Within PBEsol, HfGeO4 (Cmmm, orthorhombic) is found to have an a of 6.500 Å, a b-axis lattice constant of 6.627 Å, a lattice parameter c of 3.043 Å, a ρ of 7.983 g/cc, a mean nearest-neighbour distance of 1.937 Å and an average distance d_avg from Ge to the 6 nearest atoms of 1.933 Å.
The (11-20) face of ScInN2 (R-3m, rhombohedral) (6.6 Å thick) was studied in PET-OMat-S (machine-learned potential), where its γ_surf equals 1.80 J m⁻².
Within optB88-vdW, the (010) face of HfTiSi2 (Pmc21, orthorhombic) (10.3 Å thick) (remark: doubtful: it includes the strain energy of another functional's geometry) is found to have a γ_surf of 2.47 J m⁻².
The (100) face of Mn2Fe2Co (C2/m, monoclinic) (11.5 Å thick) was studied in WC, where its work function Φ equals 3.73 eV.
Within PBEsol, the (111) face of fluorite-type NiSi2 (15.6 Å thick) is found to have a γ_surf of 1.22 J m⁻².
In the lab, the (001) surface of TaC (Fm-3m) shows a work function of 4.3 eV ((001) face, experiment quoted from Aizawa). Within WC, the (001) face of rock-salt TaC (Fm-3m, cubic) (4.5 Å thick) is found to have a work function Φ of 3.37 eV.
As measured, Fe2SiO4 (Fd-3m) has a = 8.237 Å (single crystal, single-crystal X-ray diffraction). Within LDA, γ-Fe2SiO4 (Fd-3m) is found to have an a of 8.080 Å.
TiTaSi4 (F222, orthorhombic) was studied in PBEsol, where its calculated VBM–CBM gap equals 0.00 eV.